First-principles data

half-Heusler LaPtBi by DFT-PBE (remark: without LO-TO splitting) → highest phonon wavenumber at q = 0 (without LO–TO splitting) 129 cm^-1
cubic PbTiO$_{3}$ by DFT (LDA) (remark: doubtful: it includes the strain energy of another functional's geometry) → formation enthalpy -2.63 eV atom⁻¹; vs experimental value: PbTiO3 (macedonite, P4mm): formation enthalpy -1198.7 kJ/mol, or -2.4847 eV/atom (298.15 K)
matlockite-type PbFI by SCAN (remark: doubtful) → harmonic mean of the directional hole effective masses 0.822 m₀
α-ZrSi (space group Pnma, #62) by SevenNet-l3i5 (machine-learned potential) → mean atomic volume 17.9 Å^3/atom; vs experimental value: volume 17.41 Å³/atom (diffraction)
MnFe3 (space group P4/mmm), -1% biaxial strain in the (110) plane by rSCAN → net magnetization 2.66 μB per atom
HfPN3 (space group Amm2) by GLLB-SC (remark: doubtful) → harmonic mean of the directional hole effective masses 0.986 m₀
Re5Ni (space group Cmmm), at 7.5 GPa by SCAN → N(E) within ~0.2 eV of E$_{F}$ 0.693 states/eV per atom
Zr$_{3}$Si$_{3}$N$_{8}$ (space group P-6, #174) by DFT-PBEsol → K$_{0}$ 125 GPa
W6C5 (space group C2/m), +1.5% uniaxial strain along [100] by DFT-PBE → mean atomic volume 11.2 Å^3/atom
Cs$_{4}$As$_{3}$Cl$_{3}$ (space group Cm, #8), (001) plane strained biaxially by +1% by DFT (r2SCAN) → maximum distance from Cl to its first-shell neighbors 3.660 Å
VNb$_{2}$CN$_{2}$ (space group P3m1, #156) by DFT-PBEsol → N(E) within ~0.2 eV of E$_{F}$ 0.534 states/eV per atom
AuSn$_{3}$ (space group I4/mmm, #139) by MACE-MPA-0 (machine-learned potential) → mean atomic volume 25.0 Å^3/atom
Ge5SiN8 (space group R-3m) by DFT-PBE → a-axis lattice constant 5.827 Å, length of lattice vector c 14.25 Å, ρ 5.984 g cm⁻³, mean nearest-neighbour distance 1.930 Å, minimum distance from Si to its nearest neighbors 1.936 Å, maximum distance from Si to its first-shell neighbors 1.936 Å
InAlSb2 (space group P-4m2), -1.5% biaxial strain in the (001) plane by DFT-PBE → a-axis lattice constant 4.473 Å, length of lattice vector c 6.512 Å, ρ 4.910 g cm⁻³, mean nearest-neighbour distance 2.735 Å, minimum distance from Al to its nearest neighbors 2.701 Å, maximum distance from Al to its first-shell neighbors 2.701 Å
anti-CdCl2-type Cs$_{2}$O (space group R-3m, #166), (0001) plane strained biaxially by -2.25% by DFT-PBEsol → harmonic mean of the directional hole effective masses 2.250 m₀, E$_{strain}$ 3.465 meV atom⁻¹, half-trace of the in-plane stress tensor (compression negative) -0.707 GPa
CaPb$_{3}$ (space group Pm-3m, #221) by DFT (LDA) → lowest q = 0 optical phonon frequency ν$_{opt}$ (minus sign if imaginary) 46.29 cm^-1
purple plague (AuAl2) (space group Fm-3m), -1.6% uniaxial strain along [001] by EAM (force field) → lowest q = 0 optical phonon frequency ν$_{opt}$ (minus sign if imaginary) 161.5 cm^-1
AuAg2In (space group P3m1), +2.4% biaxial strain in the (11-20) plane by DFT-PBE → a-axis lattice constant 3.116 Å, length of lattice vector c 9.656 Å, ρ 11.13 g cm⁻³, mean nearest-neighbour distance 2.931 Å, maximum distance from In to its first-shell neighbors 3.116 Å, out-of-plane strain normal to (11-20) -3.477 %
Al4TeSeS2 (space group No. 156) by MACE-MPA-0+D3(BJ) (machine-learned potential) → mean atomic volume 23.9 Å^3/atom
TeO$_{2}$, two-dimensional crystal by GLLB-SC → electron band mass 0.71 m₀
LiFeC2O6 (space group R32), +1.5% uniaxial strain along [0001] by DFT-PBE → maximum spin magnetic moment on a single atom 4.022 μ_B, E$_{strain}$ 0.532 meV atom⁻¹, uniaxial stress (tension positive) 1.584 GPa
InAlPBi (space group R3m, #160) by DFT-PBEsol → mean atomic volume 28.4 Å^3/atom
Ta$_{2}$Nb$_{2}$WB$_{5}$ (space group R-3m, #166) by PET-OMat-S (machine-learned potential) → lowest q = 0 optical phonon frequency ν$_{opt}$ (minus sign if imaginary) 96.11 cm^-1
Si2N2O (space group Cmc21), -4.5% biaxial strain in the (010) plane by DFT-PBEsol → electron band mass 0.47 m₀